Computed values

Hf2S5SeZr (P3m1)
functional: DFT-HSE06
calculated widest DOS gap near the Fermi level EF: 1.083 eV
calculated electronic gap between occupied and empty levels: 1.083 eV

GeSi (Pm), neutral antisite silicon on the germanium sublattice (Si_Ge) (site 8 of 8), supercell of 32 atoms
functional: PBE0
calculated widest DOS gap near the Fermi level EF: 1.683 eV
calculated electronic gap between occupied and empty levels: 1.683 eV
observed: Si0.5Ge0.5 (alloy, amorphous): optical gap 1.43 eV (film, hydrogenated a-Si,Ge:H, about 50 at.% Ge, magnetron sputtered, Tauc plot)

wurtzite AlN (P63mc), neutral O interstitial, 36-atom cell
functional: WC
calculated widest DOS gap near the Fermi level EF: 3.960 eV
calculated electronic gap between occupied and empty levels: 3.960 eV
observed: undoped AlN (wurtzite, P63mc): band gap 6.1 eV (0 K)

InGa4AlP6 (P3m1), neutral In-on-Ga antisite (site 2 of 4), 36-atom cell
functional: DFT-PBE
calculated widest DOS gap near the Fermi level EF: 0.957 eV
calculated electronic gap between occupied and empty levels: 0.957 eV

C2NaO6Y (C2), gallium dopant on a carbon site (Ga_C), site fraction 1/6
functional: DFT-PBE
calculated widest DOS gap near the Fermi level EF: 3.956 eV
calculated electronic gap between occupied and empty levels: 0.459 eV

CaCl2 (Fm-3m), neutral oxygen interstitial (O_i), supercell of 24 atoms
functional: DFT-PBEsol
calculated widest DOS gap near the Fermi level EF: 4.088 eV
calculated electronic gap between occupied and empty levels: 4.088 eV
observed: undoped CaCl2 (Pnnm): band gap 10.5 eV (single crystal, XPS and quantum yield)

CaFH (F-43m)
functional: PBE0@PBE
calculated widest DOS gap near the Fermi level EF: 7.027 eV
calculated electronic gap between occupied and empty levels: 7.027 eV

Al2GaIn3N6 (P3m1), scandium dopant on an indium site (Sc_In) (site 3 of 3), site fraction 1/9
functional: DFT-HSE06
calculated widest DOS gap near the Fermi level EF: 1.463 eV
calculated electronic gap between occupied and empty levels: 1.463 eV

HfO8Sn3 (P2/m)
functional: DFT-PBE
calculated widest DOS gap near the Fermi level EF: 1.335 eV
calculated electronic gap between occupied and empty levels: 1.335 eV

BrLi (P6_3/mmc)
functional: HSE06+D3(BJ)
calculated widest DOS gap near the Fermi level EF: 6.134 eV
calculated electronic gap between occupied and empty levels: 6.134 eV
observed: BrLi (Fm-3m): band gap 7.6 eV

α-GeTe, -1.6% biaxial strain in the (0001) plane
functional: DFT-r2SCAN
calculated widest DOS gap near the Fermi level EF: 0.439 eV
calculated electronic gap between occupied and empty levels: 0.439 eV
observed: unstrained GeTe (R3m): optical gap 0.8 eV (crystalline, approximate absorption edge, probably Burstein-shifted above the true gap)

orthorhombic La2O7Ti2 (Cmc2_1), iron dopant on a titanium site (Fe_Ti) (site 2 of 2), site fraction 1/8
functional: DFT-PBEsol
calculated widest DOS gap near the Fermi level EF: 0.902 eV
calculated electronic gap between occupied and empty levels: 0.506 eV
observed: undoped La2O7Ti2 (monoclinic perovskite, P21): band gap 3.8 eV